{"compound": "elemental silicon", "observed": "volume 20.02 Å³/atom (298 K, diffraction)", "method": "DFT (LDA)", "volume [Å³/atom]": 19.6}
{"compound": "B2 MnZn", "system": "-3.6% isotropic strain within the (001) plane", "observed": "unstrained MnZn (Pm-3m): volume 14.47 Å³/atom (diffraction)", "method": "PET-OMat-S (machine-learned potential)", "volume [Å³/atom]": 13.8}
{"compound": "cubic germanium(II) selenide", "observed": "GeSe (Pnma): volume 22.57 Å³/atom (diffraction)", "method": "DFT (LDA)", "volume [Å³/atom]": 20.9}
{"compound": "HfZr3O8", "space_group": "P-4m2", "method": "PW91", "volume [Å³/atom]": 11.5}
{"compound": "ZrTiSi4", "space_group": "Amm2", "method": "DFT (PBEsol)", "volume [Å³/atom]": 15.1}
{"compound": "Ag4PdNiSn2", "space_group": "Pm", "method": "SevenNet-l3i5 (machine-learned potential)", "volume [Å³/atom]": 17.7}
{"compound": "Sn3GeSi2N8", "space_group": "Pm", "system": "-2.4% biaxial strain in the (001) plane", "method": "PET-MAD-S 1.6 (machine-learned potential)", "volume [Å³/atom]": 13.0}
{"compound": "VHI", "space_group": "P63/mmc", "method": "DFT (PBEsol)", "volume [Å³/atom]": 22.6}
{"compound": "Ge5Si3", "space_group": "P3m1", "system": "-1.2% isotropic strain within the (0001) plane", "method": "Tersoff (force field)", "volume [Å³/atom]": 21.2}
{"compound": "NbMo3As4", "space_group": "Pm", "method": "DFT (PBEsol)", "volume [Å³/atom]": 16.3}
{"compound": "PtNiGe2", "space_group": "Pmc21", "system": "ε_[001] = +1%, uniaxial", "method": "PET-OMat-S (machine-learned potential)", "volume [Å³/atom]": 15.3}
{"compound": "T1-phase sodium metaniobate", "observed": "NaNbO3 (Pbcm): volume 11.92 Å³/atom (diffraction)", "method": "SevenNet-0 (machine-learned potential)", "volume [Å³/atom]": 12.4}